First-principles data

AM05 run on hexagonal SnZnMg (space group P6₃mc) finished: volume = 21 Å³ per atom
r2SCAN run on monoclinic Hg₂Cd₂SeS₃ (space group C2) finished: volume = 27 Å³ per atom
HSE06 run on tetragonal CaCdTe₂ (space group P4/mmm) finished: volume = 30 Å³ per atom
r2SCAN run on In2SbBi (space group P-4m2) finished: volume = 37 Å³ per atom
r2SCAN run on cubic La₂CaSe₄ (space group Fd3̄m) finished: volume = 34 Å³ per atom
SCAN run on MgAuZn2 (space group I4/mmm) finished: volume = 15 Å³ per atom
PBEsol run on tetragonal Zn₃AuPt₂ (space group P4/mmm), at a pressure of 1.5 GPa finished: volume = 14 Å³ per atom
PET-MAD-S 1.6 (machine-learned potential) run on hexagonal GeSi₃ (space group P6̄m2), -3% equibiaxial strain in (0001) finished: volume = 20 Å³ per atom
HSE06 run on AlB2-type ZrB₂ (space group P6/mmm) finished: volume = 10 Å³ per atom [experimental value: volume = 10.18 Å³/atom (diffraction)]
mBEEF run on orthorhombic InIr₂Y₂ (space group Immm) finished: volume = 21 Å³ per atom
PBEsol run on ZrTaMoSi6 (space group P2) finished: volume = 15 Å³ per atom
SG4 run on tetragonal ZrPS (space group P4/nmm) finished: volume = 16 Å³ per atom